Q: What does DFT-LDA give for AlSb (F-43m, #216) (strained +2.25% in shear between [110] and [001]) (remark: without LO-TO splitting)?
A: The maximum zone-center phonon frequency (no LO-TO splitting) is 318 cm-1.
Experimentally, unstrained AlSb (F-43m) has a highest zone-centre phonon of 319 cm⁻¹ (infrared reststrahlen reflectivity).

Q: What does r2SCAN meta-GGA give for ThSeF2 (Pmmn, #59) (remark: without LO-TO splitting)?
A: The maximum zone-center phonon frequency (no LO-TO splitting) is 400 cm-1.

Q: What does SevenNet-0 (machine-learned potential) give for Co5Al2 (R-3m, #166) (remark: without LO-TO splitting)?
A: The maximum zone-center phonon frequency (no LO-TO splitting) is 405 cm-1.

Task: estimate the PET-OMat-S (machine-learned potential) result for TiIr5P (P4/mmm, #123) (at the lattice parameters of TiPt5P) (remark: without LO-TO splitting).
Answer: maximum zone-center phonon frequency (no LO-TO splitting) 295 cm-1

Q: What does r2SCAN meta-GGA give for ZnInAlSeTe3 (P1, #1) (remark: without LO-TO splitting)?
A: The maximum zone-center phonon frequency (no LO-TO splitting) is 332 cm-1.

Task: estimate the PET-OMat-S (machine-learned potential) result for Sc2NiAs (Amm2, #38) (-3% biaxial (001) strain at constant perpendicular cell length) (remark: without LO-TO splitting).
Answer: maximum zone-center phonon frequency (no LO-TO splitting) 289 cm-1

Task: estimate the HSE06 hybrid DFT result for Ta3VW4 (P4/mmm, #123) (remark: without LO-TO splitting).
Answer: maximum zone-center phonon frequency (no LO-TO splitting) 306 cm-1

Task: estimate the r2SCAN meta-GGA result for MnIr2Ga (P4/mmm) (remark: without LO-TO splitting).
Answer: maximum zone-center phonon frequency (no LO-TO splitting) 263 cm-1